Calculated properties

Task: estimate the SOGGA11 result for Mg₂O₈V₂Zn [C2/m].
Answer: volume 11.7 Å³/atom

Task: estimate the rev-vdW-DF2 result for Br₂La₂Si [C2/m].
Answer: volume 33.0 Å³/atom

Q: What does DFT (PBEsol) give for RbKCl2F12 [R-3]?
A: The volume is 15.2 Å³/atom.

Task: estimate the DFT (r2SCAN) result for CsUO3Br [P21/m].
Answer: volume 24.4 Å³/atom

Q: What does DFT (r2SCAN) give for O₆SeW [R3̄]?
A: The volume is 10.8 Å³/atom.

Q: What does PET-OMat-S (machine-learned potential) give for NbNi [P4/mmm]?
A: The volume is 14.4 Å³/atom.

Task: estimate the PET-MAD-S 1.6 (machine-learned potential) result for CsRbK4Br6 [C2/m].
Answer: volume 38.9 Å³/atom

Task: estimate the r2SCAN+rVV10 result for Ca₄Mg [I4/m].
Answer: volume 38.3 Å³/atom

Q: What does PET-MAD-S 1.6+D3(BJ) (machine-learned potential) give for Al₃As₃InSb [Cm]?
A: The volume is 25.3 Å³/atom.

Task: estimate the MACE-MPA-0 (machine-learned potential) result for CrRu2 [C2/m].
Answer: volume 13.3 Å³/atom

Task: estimate the SevenNet-0 (machine-learned potential) result for Co₄Fe₅Ni [P4/m] (remark: doubtful: it relaxed to a cell whose proportions differ from the given one's by over 8%).
Answer: volume 11.5 Å³/atom

Q: What does PET-MAD-S 1.6 (machine-learned potential) give for PbS [P6₃/mmc]?
A: The volume is 27.1 Å³/atom.
Experiment gives PbS (Fm-3m) a volume of 26.15 Å³/atom (diffraction).

Task: estimate the DFT (PBEsol) result for Co₂Cu₃Pt₄ [C2/m].
Answer: volume 13.0 Å³/atom

Task: estimate the DFT (LDA) result for Na2AgCl3 [C2/m].
Answer: volume 20.1 Å³/atom

Q: What does DFT (PBEsol) give for Co₃Ni [Pm3̄m]?
A: The volume is 10.4 Å³/atom.

Task: estimate the DFT (PBEsol) result for As₂GaIn₄Sb₃ [I4̄m2].
Answer: volume 30.7 Å³/atom

Task: estimate the DFT (PBEsol) result for Mg4ZnCdO6 [C2].
Answer: volume 10.1 Å³/atom

Q: What does DFT (PBEsol) give for CdIn8 [I4/mmm]?
A: The volume is 24.7 Å³/atom.

Task: estimate the DFT (PBEsol) result for ordered NaBr₀.₂I₀.₈ [I4/mmm].
Answer: volume 31.6 Å³/atom

Task: estimate the MACE-MPA-0+D3(BJ) (machine-learned potential) result for CrN₂ [P6̄m2].
Answer: volume 7.8 Å³/atom

Task: estimate the DFT (r2SCAN) result for Ga₅SnTi₄ [P4/m].
Answer: volume 16.2 Å³/atom

Q: What does r2SCAN+D3(BJ) give for Mo3WTe8 [Pm]?
A: The volume is 25.9 Å³/atom.

Task: estimate the SevenNet-l3i5 (machine-learned potential) result for Cd4FeOTe2Se2 [C2].
Answer: volume 27.4 Å³/atom

Task: estimate the PET-MAD-S 1.6 (machine-learned potential) result for AsHKNa [P3m1].
Answer: volume 24.2 Å³/atom